First-principles data

L12 MgPt$_3$; r2SCAN; density: 16.72 g/cm³; energy above competing phases: -45 meV/atom; cohesive energy: 5.30 eV/atom; states at Fermi level: 0.95 per eV per atom
TmCu2Ge2(1 0 3) surface (I4/mmm); r2SCAN (remark: on (103), O next to Tm, H to Ge and Tm); barrier to splitting adsorbed H2O in r2SCAN: 0.71 eV; transition-state energy for splitting H2O in r2SCAN: -0.23 eV; energy of H2O's fragments side by side in r2SCAN: -0.88 eV
MnSn2I6 (P-31m); r²SCAN+U+rVV10; volume: 38.8 Å³ per atom
CaMg3(CO3)4 (R32); r2SCAN; shear modulus: 47 GPa; Young's modulus: 124 GPa
zirconium mononitride (ZrN) (P6$_3$/mmc, hexagonal), (20$\bar{2}$1) facet; r2SCAN; surface energy: 2.17 J/m²
BaS3 (P-421m); HSE06; magnetic moment: 0.00 μB per atom
KCuTe (P2$_1$/m, monoclinic), spin polarization neglected; r²SCAN+rVV10; density: 4.81 g/cm³; cohesive energy: 3.13 eV/atom
Sr$_2$Ca$_2$Bi$_2$O (I4/mmm, tetragonal); r²SCAN+rVV10; magnetic moment: 0.00 μB per atom
Mn$_3$Sn$_2$ (Pnma, orthorhombic), (001) facet; BEEF-vdW, on RPBE's structures; adsorption energy of O by BEEF-vdW: -1.03 eV
LuTiTaO$_6$ (P2$_1$/c, monoclinic); r2SCAN; density: 8.03 g/cm³; energy above competing phases: -3 meV/atom; cohesive energy: 7.24 eV/atom
Ho$_6$FeSb$_2$ (P$\bar{6}$2m, hexagonal); r2SCAN; volume: 26.6 Å³ per atom; vs measured: volume 26.04 Å³/atom (diffraction)
half-Heusler MnAuSn, (111) facet; r2SCAN; adsorption energy of whole NH3 in r2SCAN: -0.98 eV
Mo$_4$FeB$_3$ (I4/mcm, tetragonal); r2SCAN; density: 8.80 g/cm³; energy above competing phases: 24 meV/atom; cohesive energy: 6.11 eV/atom; states at Fermi level: 0.47 per eV per atom
antifluorite K2O (Fm-3m); TDDFT on the F centre (PBE0, in an embedded cluster); mean energy of the F centre's absorption band by TDDFT: 2.61 eV; photon energy of the lowest part of the F centre's band by TDDFT: 2.61 eV; splitting of the F centre's band by TDDFT: 0.00 eV
AlB2-type yttrium diboride, (11$\bar{2}$2) facet; r²SCAN+rVV10; surface energy: 2.22 J/m²
La$_2$Pt$_4$B (P2$_1$/m, monoclinic), (100) facet; r2SCAN; surface energy: 1.07 J/m²